cubic NiSc (Pm-3m) by r2SCAN => crystal density 5.53 g/cm^3, energy above the lowest-energy combination of other phases -48 meV atom⁻¹, energy of cohesion 4.81 eV per atom, DOS(EF) 0.65 per eV per atom
orthorhombic Al2YLaO6 (Pmn21) by HSE06 => calculated Eg (direct) 6.37 eV, crystal density 5.95 g/cm^3, energy above the lowest-energy combination of other phases 28 meV atom⁻¹
tetragonal VCu3O4 (I-42m), compare: mixture by LDA => calculated Kohn–Sham gap in the local-density approximation (LDA) 0.25 eV [experiment: optical gap 1.17 eV (roughly, at an unstated temperature, by diffuse reflectance, on a powder)]
beta-Y2Si2O7 (C2/m) by an optimally tuned hybrid (PBE-based, with a spin-orbit correction) => calculated band gap indirectness (E_dir − Eg) from the optimally tuned hybrid 0.00 eV